| formula | space group | system | lab value | functional | remark | average volume per atom [Å³/atom] |
|---|---|---|---|---|---|---|
| tetragonal bismuth ferrite | P4mm, #99 | pressurized to 3 GPa | BiFeO3 (R3c) at ambient pressure: volume = 12.40 Å³/atom (10 K, diffraction) | rev-vdW-DF2 | - | 12.7 |
| tetragonal ordered InAs0.5Sb0.5 | P-4m2, #115 | - | - | PBEsol | - | 31.4 |
| orthorhombic Co3Pd | Imm2, #44 | - | - | PBEsol | - | 11.6 |
| K6CdTe4 | P63mc | - | - | PET-MAD-S 1.6 (machine-learned potential) | - | 40.1 |
| hexagonal Dy2Co7BC2 | P6/mmm, #191 | - | - | PBE | - | 11.3 |
| rhombohedral LaBiAl2O6 | R32, #155 | - | - | PET-OMat-S (machine-learned potential) | - | 11.1 |
| trigonal MgZnSSe | P3m1, #156 | - | - | PET-MAD-S 1.6+D3(BJ) (machine-learned potential) | - | 22.4 |
| rhombohedral MgAl | R-3m, #166 | - | - | PBE | - | 19.7 |
| chromium aluminum carbide MAX phase | P63/mmc, #194 | - | - | PET-OMat-S (machine-learned potential) | - | 11.1 |
| monoclinic Pt2PdNiSi4 | Pm, #6 | - | - | MACE-MPA-0 (machine-learned potential) | - | 14.3 |
| cubic tantalum | Fm-3m, #225 | - | Ta (P-421m): volume = 18.44 Å³/atom (295 K, diffraction) | SCAN | - | 18.1 |
| cubic sodium | Im-3m, #229 | - | volume = 39.49 Å³/atom (293 K, diffraction) | PBEsol | - | 36.3 |
| monoclinic ordered Si0.5Ge2.5N4 | Pm, #6 | - | - | PET-OMat-S (machine-learned potential) | - | 12.3 |
| tetragonal TlCuMnN2 | P-4m2, #115 | - | - | BLYP | - | 17.7 |
| trigonal Pb3Ta3C4Ge2 | P3m1, #156 | - | - | LDA | - | 18.7 |
| orthorhombic CoPtPdNi | Cmmm, #65 | under uniaxial strain of +0.5% in the [001] direction | - | EAM (force field) | - | 12.9 |
| monoclinic Ir2CoNi5Si8 | Pm, #6 | +4.5% equibiaxial strain in (001) | - | PET-OMat-S (machine-learned potential) | - | 13.3 |
| cubic lead tetrabromide | P-43m, #215 | - | - | r2SCAN+rVV10 | - | 35.3 |
| CuPt-ordered Ga0.5Al0.5As | - | under uniaxial strain of -2.25% in the [0001] direction | - | PBE | - | 23.5 |
| tetragonal BaPd2CS | P4mm, #99 | - | - | PBEsol | - | 17.8 |
| orthorhombic Li2MnCl4 | Fmmm, #69 | +1.5% equibiaxial strain in (001) | - | MACE-MPA-0 (machine-learned potential) | - | 20.5 |
| hexagonal HfSiC2 | P63mc, #186 | - | - | LDA | - | 12.8 |
| orthorhombic Cu2NiSn | Pmmn, #59 | - | Cu2NiSn (Fm-3m): volume = 13.26 Å³/atom (diffraction) | PET-MAD-S 1.6 (machine-learned potential) | - | 13.4 |
| orthorhombic ordered In0.5Ga0.5Te | I222, #23 | - | - | SevenNet-0 (machine-learned potential) | doubtful: it relaxed to a cell whose proportions differ from the given one's by over 8% | 31.6 |
| RbTe2Se6 | R-3m | - | - | PBEsol | - | 33.8 |
| AsTe | Fm-3m | - | - | PBE | - | 26.1 |
| cubic Na2LiAlF6 | Fm-3m, #225 | - | Na2LiAlF6 (P21/c): volume = 10.63 Å³/atom (293 K, diffraction) | PET-OMAD-S (machine-learned potential) | - | 10.8 |
| monoclinic NiAl4 | C2/m, #12 | - | - | MS2 | - | 14.6 |
| ZrGeO4 | Cmmm | - | ZrGeO4 (I41/a): volume = 10.41 Å³/atom (diffraction) | PET-OMAD-S (machine-learned potential) | - | 11.1 |
| monoclinic ordered CdSe0.5Te0.5 | Cm, #8 | +2% equibiaxial strain in (001) | - | PBEsol | - | 31.8 |
| orthorhombic Rb2Pd3Te4 | Fddd, #70 | - | - | PBE | - | 33.3 |
| tetragonal CuZnO2 | P-4m2, #115 | - | - | PBE | - | 12.0 |